DFT results

Pt3Fe3Sb2As (No. 174); MACE-MPA-0 (machine-learned potential) (remark: doubtful: it relaxed to a cell whose proportions differ from the given one's by over 8%); average volume per atom 17 Å³/atom
Bi4Hg2Sr3Ba (No. 8); GGA-PBEsol; average volume per atom 36 Å³/atom
GaInAl2Te3Se (No. 71); WC; average volume per atom 25 Å³/atom
ZnMgO2 (No. 156); SevenNet-l3i5 (machine-learned potential); average volume per atom 12 Å³/atom
In4Se3S (No. 8); PET-OMAD-S+D3(BJ) (machine-learned potential); average volume per atom 27 Å³/atom
In2Al4P3As3 (No. 8); PET-OMat-S (machine-learned potential); average volume per atom 24 Å³/atom
Rb5H4Cl (I4/mmm); GGA-PBE; average volume per atom 35 Å³/atom
fcc metallic lithium; GGA-PBEsol; average volume per atom 20 Å³/atom [observed: volume = 21.35 Å³/atom (diffraction)]
aluminum antimonide (AlSb) (No. 166); rev-vdW-DF2; average volume per atom 24 Å³/atom [observed: AlSb (F-43m): volume = 28.86 Å³/atom (diffraction)]
anatase titania; LDA; average volume per atom 11 Å³/atom [observed: volume = 11.36 Å³/atom (diffraction)]
AlGa4P5 (No. 44); PET-MAD-S 1.6 (machine-learned potential); average volume per atom 20 Å³/atom
VNbTi2O8 (No. 1); GGA-PBEsol; average volume per atom 11 Å³/atom